## Pb2SSe (space group Pmm2)
PW91 results
theoretical minimum direct energy gap: 0.465 eV
measured: PbS0.5Se0.5 (alloy, Fm-3m): band gap 0.33 eV (300 K)

## CdHgBiF (space group P6̄m2, No. 187)
PBE+D3 results
electronic density of states near the Fermi level (within about 0.2 eV): 0.237 states/eV per atom
mean Fermi velocity ⟨v_F⟩: 5.977 10⁵ m/s

## Ga₃ScAl₂N₆ (space group P31m, No. 157), +1% biaxial strain in the (0001) plane, other dimensions held
PET-OMat-S (machine-learned potential) results
energy relative to the unstrained structure: 3.049 meV per atom
average in-plane normal stress (+ tensile, − compressive): 4.066 GPa

## ZrTi2GeO8 (space group P2), -1.5% uniaxial strain along [010]
HSE06 results
theoretical minimum direct energy gap: 4.308 eV

## MoReS₄ (space group P6̄m2, No. 187)
rev-vdW-DF2 results
atomic volume: 18.0 A^3/atom

## WSnS2Te2 (space group Imm2), -0.5% biaxial strain in the (100) plane
PBE results
electronic density of states near the Fermi level (within about 0.4 eV): 0.440 states/eV per atom

## Pb₂SnSSe₂ (space group Immm, No. 71)
PBEsol results
atomic volume: 26.8 A^3/atom

## HfZrN₂ (space group P4/mmm, No. 123)
vdW-DF results
atomic volume: 12.3 A^3/atom

## Ge₂ZnO₃ (space group C2/m, No. 12)
SevenNet-l3i5 (machine-learned potential) results
remark: doubtful: it relaxed to a cell whose proportions differ from the given one's by over 8%
lowest ω_opt(Γ) (< 0 if imaginary): -126.3 cm⁻¹

## WMoO6 (space group P4/n)
PET-MAD-S 1.6 (machine-learned potential) results
lowest ω_opt(Γ) (< 0 if imaginary): -143.8 cm⁻¹

## Li₅NCl₂ (space group R3̄m, No. 166), at 3 GPa
PET-MAD-S 1.6+D3(BJ) (machine-learned potential) results
lowest ω_opt(Γ) (< 0 if imaginary): 126.6 cm⁻¹

## Sn₅O₆ (space group P2₁/c, No. 14), +3.6% uniaxial strain along [001]
rev-vdW-DF2 results
energy relative to the unstrained structure: 4.287 meV per atom
uniaxial normal stress (compression negative): 2.287 GPa

## ilmenite TiFeO₃ (space group R3̄, No. 148), +2.4% biaxial strain in the (0001) plane, other dimensions held
LDA results
theoretical bandgap energy: 0.00 eV

## CuInNCl (space group R3m, No. 160)
PBE+D3(BJ) results
formation enthalpy: 0.06 eV/atom

## wurtzite InP (space group P63mc)
GW (G0W0@LDA) results
theoretical minimum direct energy gap: 1.013 eV
measured: InP (P63mc): band gap 1.42 eV (nanostructure, 300 K, photoluminescence)

## Mn6Cd2CN (space group P4/mmm)
revPBE results
magnetization M: 1.85 μB/atom

## K2ReF4Cl2 (space group P4/mmm)
SevenNet-l3i5 (machine-learned potential) results
formation enthalpy: -1.70 eV/atom

## LiPbP (space group P42/mmc)
PBEsol results
bulk modulus B: 39 GPa

## In₂Al₃As₅ (space group C2, No. 5), -2% biaxial strain in the (001) plane
PBE results
atomic volume: 25.0 A^3/atom

## FePtGe₂ (space group P2₁, No. 4), -1.2% biaxial strain in the (001) plane
PBE results
maximum first-shell bond length around iron: 2.633 Å
lattice strain perpendicular to the (001) planes: 1.903 %

## Zn₂InGaAl₂O₈ (space group Pm, No. 6)
MACE-MPA-0 (machine-learned potential) results
shear modulus (VRH average): 63.26 GPa
Young's modulus E in the Hill approximation: 168.8 GPa

## Sn₂TiSiO₈ (space group Cmm2, No. 35)
PBEsol results
atomic volume: 10.6 A^3/atom

## ZnCl₂, two-dimensional (2D) nanosheet
PBE results
mean nearest-neighbor separation: 2.489 Å
out-of-plane distance between the outermost atoms: 2.741 Å
lattice parameter a: 3.600 Å
average nearest-neighbor distance at the 6-coordinate Zn site: 2.489 Å

## Ba₂S₃ (space group I4₁md, No. 109)
PBE results
atomic volume: 30.0 A^3/atom